Crystal, Space group, System, expt., Functional, Remark, Result
Ni5CoCu4Bi2, "Cm, monoclinic", -, -, DFT-r2SCAN, doubtful: it relaxed to a cell whose proportions differ from the given one's by over 8%, electronic density of states near the Fermi level (within about 0.4 eV) 0.658 states/eV per atom; spin polarisation near the Fermi level -31.61 %; maximum spin magnetic moment on a single atom 2.102 Bohr magnetons
PdHgF6, "R-3, rhombohedral", -, -, TASK, -, theoretical electronic band gap 2.1 eV
PbGeSeO6, "P312, trigonal", -, -, DFT-PBEsol, without LO-TO splitting, highest-frequency Γ mode without LO–TO splitting 690 1/cm
Pb2SnZnSe4, P4/mmm, -, -, DFT-PBEsol, -, cell volume per atom 26 Å³ per atom
In2Al4N3As3, P3m1, +4.5% shear strain between [0001] and [1-100], -, WC, -, electronic density of states near the Fermi level (within about 0.4 eV) 0.097 states/eV per atom
HfIr, "P4/mmm, tetragonal", -, -, DFT-HSE06, -, theoretical electronic band gap 0.0 eV
Ag2InAsS4, Fmm2, -, -, DFT-PBEsol, "doubtful: the cells may differ in a second way, such as a distortion that only some of them made, so their differences needn't come from the stated change", theoretical electronic band gap 0.4 eV
Mg3SnSe2Te2, "R3m, rhombohedral", -, -, DFT-r2SCAN, -, mh* (harmonic average over directions) 0.498 m_e
Fe5CoPd6, "Immm, orthorhombic", -, -, DFT-PBEsol, -, ΔEf 0.0 eV atom⁻¹
HgCoS2, "R-3m, rhombohedral", -, -, DFT-HSE06, -, theoretical electronic band gap 0.0 eV
Au2CdSiS3Se, "Cm, monoclinic", -, -, PBEsol+D3(BJ), -, theoretical electronic band gap 0.7 eV
CaCu, Pm-3m, -, -, PET-OMAD-S (machine-learned potential), -, bulk elastic modulus 42 GPa
La4PdAg3, "Pmm2, orthorhombic", biaxially strained by -0.75% in the (001) plane, -, DFT-HSE06, -, cell volume per atom 28 Å³ per atom
O, P42/mnm, at 1.5 GPa, -, HSE06+D3, -, maximum spin magnetic moment on a single atom 0.830 Bohr magnetons
ordered LiTaSe0.5Te1.5, "P3m1, trigonal", at a pressure of 4 GPa, -, DFT-HSE06, -, cell length a 3.603 Å; c-axis lattice parameter 14.16 Å; theoretical density 8.734 g/cm3; mean NN distance 2.698 Å; minimum distance from Ta to its nearest neighbors 2.619 Å; first-shell Ta bond distance (max.) 2.754 Å
gamma-molybdenum monocarbide, -, "+1.5% equibiaxial strain in (0001), other strain components zero", -, mBEEF, -, electronic density of states near the Fermi level (within about 0.2 eV) 0.207 states/eV per atom; average electron speed at the Fermi level 5.749 10⁵ m/s; elastic strain energy 11.65 meV/atom; average in-plane stress (σxx + σyy)/2 (tensile > 0) 12.03 GPa
TiMnFe2Ir2Al2, "P-4m2, tetragonal", "ordered, space group P-4m2, 67% unlike pairs", -, PET-OMat-S (machine-learned potential), -, energy relative to the P-4m2 ordering with 100% unlike pairs 53.83 meV/atom
IrCu2Ni, I4/mmm, -, -, PET-OMat-S (machine-learned potential), -, ΔEf 0.2 eV atom⁻¹
Co4Ni4N, "I4/mmm, tetragonal", "+3.6% [001] uniaxial strain, lateral dimensions fixed", -, rev-vdW-DF2, -, theoretical electronic band gap 0.0 eV
MgSiSe3, "C2/c, monoclinic", -, -, DFT-r2SCAN, -, mh* (harmonic average over directions) 1.029 m_e
Ca4Cd2As2BiSb, Cm, on the lattice of Ca4Mg2As2BiSb, -, DFT-r2SCAN, -, average electron effective mass 0.14 m_e
Ge7Si4C3, "R3m, rhombohedral", biaxially strained by +1.6% in the (0001) plane, -, DFT-PBEsol, -, cell volume per atom 17 Å³ per atom
Ag2CuAlSe4, "I-4, tetragonal", +1.2% strain applied along the [001] axis, -, PET-MAD-S 1.6 (machine-learned potential), -, cell volume per atom 24 Å³ per atom
CuPt2NiAl4, "Cmmm, orthorhombic", -, -, WC, -, electronic density of states near the Fermi level (within about 0.2 eV) 0.299 states/eV per atom
GeSc2Te4, "I-4m2, tetragonal", -, -, optB88-vdW, -, wavenumber of the lowest-lying optical phonon at the Brillouin zone centre (negative if imaginary) -55.62 1/cm
CsNaTlPO4, I-4, -, -, WC, -, cell volume per atom 17 Å³ per atom
FeO, I4/mmm, -, "FeO (R-3m): volume 10.05 Å³/atom (10 K, diffraction)", DFT-PBEsol, not the ground state, cell volume per atom 10 Å³ per atom
C10H8Br2Fe, P21, at 3 GPa, "C10H8Br2Fe (P21) at ambient pressure: highest zone-centre phonon 3110 cm⁻¹ (powder, 295 K, FTIR in KBr pellet)", r2SCAN+D3(BJ), without LO-TO splitting, highest-frequency Γ mode without LO–TO splitting 3281 1/cm
AuSnSb, P4222, -, -, revTPSS, -, electronic density of states near the Fermi level (within about 0.4 eV) 0.397 states/eV per atom
Fe5Ni7, "Cmmm, orthorhombic", -, -, DFT-HSE06, -, cell volume per atom 12 Å³ per atom
La2YAg3O6, "C2/m, monoclinic", -, -, DFT-PBEsol, -, average electron effective mass 0.70 m_e
FePt4Ni4, "I4/mmm, tetragonal", -, -, DFT-r2SCAN, -, net magnetization 0.9 μB/atom